DFT results

* cubic CsSnCl3 (space group Pm-3m): evGW0 from PBE smallest direct gap from eigenvalue self-consistent GW0 1.82 eV [measured: optical gap 2.83 eV (at room temperature, by diffuse reflectance, on a powder)]
* PdTmGe₂ (space group Immm, #71): r2SCAN mass density 9.26 g cm⁻³, formation energy with respect to competing phases 34 meV atom⁻¹, electronic density of states at the Fermi level N(E_F) 0.33 per eV per atom
* HgMnWBr7 (space group C2): r²SCAN+U+rVV10 enthalpy of formation -0.75 eV atom⁻¹
* KCr3Se3S2 (space group P21/m): PBE calculated energy band gap 0.85 eV